Bi₂O₂Se(101) [I4/mmm], 3.7 Å thick film by DFT (PBEsol) => theoretical E_g^dir 1.964 eV
ScGe₂SbSe₅ [P3m1] by HSEsol => theoretical E_g^dir 0.963 eV
ordered In₀.₅Al₀.₅N [Pna2₁] by DFT-LDA => theoretical E_g^dir 1.790 eV [experimental value: In0.5Al0.5N (alloy, wurtzite, P63mc): optical gap = 2.56 eV (film, sputtered on sapphire, degenerate n-type 10^20-10^21 cm-3, Burstein-Moss shifted)]
BiTlCl₄(010) [Cmmm], 20.2 Å thick film by DFT (PBE) => theoretical E_g^dir 1.809 eV
CdCl₂ [R3̄m], two-dimensional crystal, 2-layer slab by HSE06@PBE => theoretical E_g^dir 5.091 eV [experimental value: bulk CdCl2 (R-3m): band gap = 6.4 eV (single crystal, near-normal-incidence reflectance)]
Ga₂S₃ [Imm2] by hybrid DFT (HSE06) => theoretical E_g^dir 2.744 eV [experimental value: Ga2S3 (Cc): band gap = 2.8 eV]
Ca₃BN₃(110) [P4/mmm], 10.0 Å thick film by DFT (PBEsol) => theoretical E_g^dir 0.761 eV
SbAsI6 [R3] by PBE+D3(BJ) => theoretical E_g^dir 1.893 eV
PtSnS₂Se₂ [P2/m], two-dimensional crystal, 2-layer slab by HSE06@PBE => theoretical E_g^dir 1.976 eV
ZrI₂ [Pmn2₁] by HSE06@PBE => theoretical E_g^dir 0.705 eV [experimental value: band gap = 0.1 eV (β (WTe2 type), approximate, electrical)]
ordered Hf₀.₅Ti₀.₅O₂(100) [I4̄m2], 5.8 Å thick film by HSEsol => theoretical E_g^dir 4.455 eV
Cd2SSe [R3m], (11-20) surface, 4.2 Å film by HSE06@PBE => theoretical E_g^dir 2.854 eV
PtP₂SnSe₆ [C2] by rev-vdW-DF2 => theoretical E_g^dir 0.739 eV
Sb₂SeTe₂ [R3m], two-dimensional crystal, 2-layer slab by HSE06@PBE => theoretical E_g^dir 0.637 eV [experimental value: bulk Sb2SeTe2 (alloy, R-3m): band gap = 0.24 eV (300 K, infrared transmission)]
HfSiC₂(112̄0) [P3m1], 6.7 Å thick film by GLLB-SC => theoretical E_g^dir 2.658 eV
AlInPAs(112̄0) [P3m1], 8.2 Å thick film by DFT (PBE) => theoretical E_g^dir 1.540 eV
β-Ge3N4 [P63/m], (0001) surface, 7.7 Å film by HSE06@PBE => theoretical E_g^dir 2.028 eV
1T-PtSe2 [P-3m1], sheet, 2 layers by DFT-LDA (remark: doubtful: the gap is so narrow that the bands may be crossed or inverted) => theoretical E_g^dir 0.751 eV
ZrHfS₂Se₂ [Cm], two-dimensional crystal, 2-layer slab by DFT-LDA => theoretical E_g^dir 0.354 eV
diamond-cubic Ge [Fd-3m], (001) surface, 8.5 Å film, hydrogen-capped by DFT-LDA => theoretical E_g^dir 1.381 eV
CuPt-ordered GaP₀.₅As₀.₅(112̄0), 9.7 Å thick film by HSE06@PBE => theoretical E_g^dir 1.867 eV [experimental value: GaP0.5As0.5 (alloy, F-43m): smallest direct gap = 2.04 eV (polycrystal, 1e+17 carriers per cm³, 300 K, electroreflectance)]
3R-MoSSe [R3m] by revTPSS => theoretical E_g^dir 1.679 eV
InSb₃Se₂Te₄ [Pm], two-dimensional crystal, 2-layer slab by hybrid DFT (HSE06) => theoretical E_g^dir 0.674 eV
2H-SiC [P63mc] by PBE0@PBE => theoretical E_g^dir 5.731 eV [experimental value: SiC (cubic, F-43m): smallest direct gap = 6.0 eV (300 K)]
ordered Hf₀.₅Zr₀.₅Se₂ [C2/m] by HSEsol (remark: doubtful: the step to a band edge, which was taken from another method's bands, may not hold here) => theoretical E_g^dir 0.709 eV
Cd5SeTe4 [R3m] by DFT (r2SCAN) => theoretical E_g^dir 0.913 eV [experimental value: Cd5SeTe4 (alloy, F-43m): band gap = 1.43 eV (photoluminescence)]
TiO2, (001) film, about 14 Å thick, with Se for the outermost O by hybrid DFT (HSE06) => theoretical E_g^dir 2.907 eV
LaB6 [Pm-3m], (111) surface, 4.8 Å film by DFT (PBE) => theoretical E_g^dir 0.249 eV
ordered W₀.₅Mo₀.₅S₂ [C2/m], two-dimensional crystal, 1L by vdW-DF-cx => theoretical E_g^dir 1.818 eV [experimental value: bulk W0.5Mo0.5S2 (alloy, P63/mmc): smallest direct gap = 1.85 eV (photoluminescence)]
In₃As₂Sb(100) [I4̄m2], 8.8 Å thick film by SCAN => theoretical E_g^dir 0.763 eV
antifluorite K₂S by HSEsol => theoretical E_g^dir 3.415 eV
Sb2Se3 [Pnma], sheet, 2 layers by PBE+D3(BJ) => theoretical E_g^dir 0.874 eV [experimental value: bulk Sb2Se3 (orthorhombic, Pnma): smallest direct gap = 1.17 eV (298 K)]